| crystal | space group | system | functional | remark | result | experimental value |
|---|---|---|---|---|---|---|
| tetragonal GeAs | - | - | r2SCAN | - | length of lattice vector a 3.695 Å; c lattice constant 5.970 Å; ρ 6.011 g/cc; average distance from each atom to its closest neighbor 2.492 Å | a = 3.715, c = 5.832 Å (powder, X-ray diffraction), density = 6.1 g/cm³ (tetragonal high-pressure phase (distorted NaCl), quenched, X-ray density) |
| L12 AlCu3 | Pm-3m | - | HSE06 | without LO-TO splitting | top zone-centre optical mode 283 cm⁻¹ | - |
| Mg3SSeTe | Imm2 | - | PBEsol | - | volume 27.0 Å³ per atom | - |
| Sc3Ru2Ga | P4/mmm | - | PBEsol | - | c33 168.3 GPa; c44 60.75 GPa; direction-averaged Drude plasma frequency 5.403 eV; intraband plasma frequency ωp (E ∥ ab) 5.782 eV; c-axis Drude plasma frequency 4.551 eV; product of resistivity and electron mean free path, averaged over directions 10.49 10⁻¹⁶ Ω m² | - |
| ScAg2Ge | #123 | - | PBEsol | doubtful | mean Fermi velocity ⟨vF⟩ 4.971 10⁵ m/s | - |
| In2V3ZrC2 | #156 | - | PBEsol | - | frequency of the lowest Γ-point optical mode (negative values denote imaginary frequencies) 66.22 cm⁻¹; phonon-limited basal-plane resistivity at 300 K 55.28 uOhm cm; phonon contribution to the c-axis resistivity at 300 K 119.9 uOhm cm; electron-phonon coupling strength λ 0.461; 300 K electron mean free path 3.824 nm | - |
| AlFe2Si | #225 | - | MACE-MPA-0 (machine-learned potential) | - | volume 10.8 Å³ per atom | - |
| GeSn2 | P3m1 | +3% uniaxial strain along [0001] | LDA | - | electronic DOS in a window of about ±0.4 eV centered on the Fermi energy 0.152 states/eV per atom | - |
| Ag3Ti | #194 | +2% biaxial strain in the (0001) plane, other dimensions held | HSE06 | - | electronic DOS in a window of about ±0.2 eV centered on the Fermi energy 0.436 states/eV per atom; spin polarization P close to the Fermi level 13.73 %; largest local magnetic moment (spin contribution) 1.603 μ_B | - |
| WN | #62 | - | r2SCAN | - | bulk modulus B 370 GPa | WN (P-6m2): bulk modulus = 342 GPa (powder, hydrostatic volume compression) |
| Zn3CdSe3Te | #25 | - | HSE06 | without LO-TO splitting | top zone-centre optical mode 221 cm⁻¹ | - |
| VCuAl | I4mm | - | PBEsol | - | bulk modulus B 159 GPa | - |
| VCa5O6 | #12 | +1% uniaxial strain along [010] | HSE06 | not the ground state | volume 13.1 Å³ per atom | - |
| GaAlP2 | I-42d | +3% biaxial strain in the (001) plane, other dimensions held | r2SCAN | - | strain-induced change in total energy 21.59 meV atom⁻¹; mean in-plane stress (negative in compression) 5.410 GPa | - |
| HgMgNa2F6 | #146 | -1% uniaxial strain along [1-100] | evGW0@r2SCAN | - | calculated VBM–CBM gap 7.10 eV | - |
| TiAgCuFr2Se4 | #21 | - | PET-MAD-S 1.6+D3(BJ) (machine-learned potential) | - | bulk modulus B 29 GPa | - |